HISS run on Cd2GeSe4 (I-42m), (101) surface, 15.7 Å film finished: calculated smallest direct gap = 2.919 eV
r²SCAN+D4 run on Ga6Te5Se (Cm, No. 8) finished: calculated smallest direct gap = 1.219 eV
LDA run on zircon-type bismuth vanadate(100), thickness t = 11.0 Å finished: calculated smallest direct gap = 2.552 eV
HISS+SOC run on ScSe2 (P-1, No. 2), sheet, 2-layer-thick film finished: calculated smallest direct gap = 3.062 eV, reciprocal of the direction-averaged inverse hole effective mass = 1.747 m0
LDA run on CaTlTeI (R3m) finished: calculated smallest direct gap = 2.149 eV
LDA run on CsH2I (Pmmn, No. 59) finished: calculated smallest direct gap = 4.023 eV
GGA-PBEsol run on SrZnO2 (strontium zinc oxide) (P3121, No. 152), (10-10) surface plane, thickness t = 11.4 Å finished: calculated smallest direct gap = 2.137 eV; vs measured: SrZnO2 (Pnma): band gap = 3.95 eV (nanostructure, optical absorption edge)
rSCAN run on scheelite-type cesium pertechnetate(001), thickness t = 13.9 Å finished: calculated smallest direct gap = 3.981 eV
HSE06 run on Hg4MgSTe4(100) (Imm2, No. 44), thickness t = 9.1 Å finished: calculated smallest direct gap = 1.160 eV
HSE03 run on Zr3HfS8 (P2/m, No. 10) finished: calculated smallest direct gap = 1.654 eV, reciprocal of the direction-averaged inverse hole effective mass = 0.767 m0
r²SCAN run on RbO3 (P21/c), (001) surface, 11.2 Å film finished: calculated smallest direct gap = 0.777 eV
HSE06 run on ZrPbO4 (I41md), (100) surface, 10.4 Å film finished: calculated smallest direct gap = 1.942 eV
HSE06 run on ZrMgN2(101) (I41/amd, No. 141), thickness t = 4.0 Å (remark: doubtful) finished: calculated smallest direct gap = 2.796 eV
GGA-PBEsol run on BeCsF3(001) (P212121, No. 19), thickness t = 6.5 Å finished: calculated smallest direct gap = 6.449 eV
HSE06+D3 run on Ga2TeSe (P63mc, No. 186), sheet, 2-layer-thick film finished: calculated smallest direct gap = 1.748 eV, reciprocal of the direction-averaged inverse hole effective mass = 0.202 m0; vs measured: GaTe0.5Se0.5 (alloy, monoclinic, C2/m): band gap = 1.8 eV (nanostructure, photoluminescence)
N12-SX run on Mg4ZnSe5 (R3m) finished: calculated smallest direct gap = 3.112 eV, reciprocal of the direction-averaged inverse hole effective mass = 0.537 m0